| Formula | Space group | Case | Method | Bulk modulus [GPa] | experiment |
|---|---|---|---|---|---|
| HfTaC2 | P-3m1 | - | PBEsol | 266 | - |
| 3R-AlCuO2 | - | - | PBEsol | 184 | bulk modulus 200 GPa (high-pressure X-ray diffraction) |
| Al3Rh | Pm-3m | - | PW91 | 134 | - |
| VHf2B6 | R-3m | - | PBEsol | 269 | - |
| Al3NiCu | P3m1 | - | EAM (force field) | 88 | - |
| BGaP2 | P-4m2 | - | PBEsol | 117 | - |
| K2Te | Fm-3m | - | PBEsol | 14 | - |
| RbCl | R-3m | - | PET-OMAD-S (machine-learned potential) | 20 | RbCl (rock salt, Fm-3m): bulk modulus 16.22 GPa (single crystal, from stiffness constants) |
| CsCl-type CdSc | - | - | PET-OMAD-S (machine-learned potential) | 70 | - |
| ZnBeSeTe | R3m | - | PBEsol | 62 | - |
| AlCuRh2 | Pmm2 | - | MACE-MPA-0 (machine-learned potential) | 183 | - |
| NiSc | Pm-3m | at 4 GPa | PBEsol | 135 | - |
| InAlN2 | P3m1 | -1.6% biaxial strain in the (0001) plane | PBEsol | 176 | - |
| Mg4SiGe | P4/mmm | - | PBEsol | 54 | - |
| Hg4Se3S | P-43m | - | PBEsol | 53 | - |
| fcc Ca | - | - | PBEsol | 18 | bulk modulus 18.4 GPa (0 K) |